Q: What does r²SCAN, static, by perturbation theory give for PbReO4I (space group No. 146)?
A: The powder average of the second-order non-linear coefficient d at zero frequency is 18.04 pm/V and the max. static d_eff (all polarizations parallel) is 27.29 pm/V.

Q: What does optB86b-vdW give for demicheleite-(Cl) (BiSCl)?
A: The magnetic moment is 0.0 μ_B/atom.

Q: What does r²SCAN+rVV10 give for AgI2 (space group No. 166)?
A: The calculated E_P at the smallest direct gap is 0.00 eV.

Q: What does r²SCAN, of the electrons alone, at long wavelengths give for Th2Si(P2O7)3 (space group No. 165)?
A: The RI is 1.585 and the refractive index anisotropy (Δn) is 0.028.

Q: What does PBEsol, quasi-harmonic to first order give for LaPdGe (space group No. 44)?
A: The α_L (directional mean, 300 K, PBEsol) is 15.8 ppm/K, the average linear thermal expansion coefficient from 300 to 1000 K calculated with PBEsol is 15.9 ppm/K, the PBEsol Grüneisen parameter γ at 300 K is 2.12 and the α_V B_T (300 K, PBEsol) is 4.10 MPa/K.

Q: What does r²SCAN with independent particles and G0W0's gap, at long wavelengths give for BaSbS3 (space group No. 14) (gap: G0W0, wavelength: 589, thickness: 500)?
A: The independent-particle refractive index in the long-wavelength limit is 2.22 and the long-wavelength birefringence in the independent-particle approximation is 0.054.

Q: What does r²SCAN+rVV10 give for NbNS (space group Pmmn)?
A: The frequency of the lowest Γ-point optical mode is -25 cm-1 and the top of the phonon spectrum at Γ with the LO–TO correction applied is 729 cm-1.

Q: What does a learned potential, at 300 K with vibrations, on a structure that the potential relaxed and DFT didn't give for MgNb2CN2 (space group P-3m1)?
A: The V(300 K) from an ML potential including phonons is 10.72 Å3/atom.

Task: estimate the r²SCAN+rVV10 result for Cs2NaAs7 (space group R3m).
Answer: volume 33 Å3/atom
As measured, Cs2NaAs7 (P21/c) has a volume of 32.60 Å³/atom (200 K, diffraction).

Task: estimate the DFT (r2SCAN) result for Ca2AlVO6 (space group C2/m).
Answer: volume 10 Å3/atom

Q: What does r²SCAN+rVV10 give for HgInGaSe2 (space group P3m1)?
A: The volume is 28 Å3/atom.

Q: What does r²SCAN+rVV10 give for KInCl2 (space group No. 63)?
A: The formation enthalpy is -1.6 eV/atom.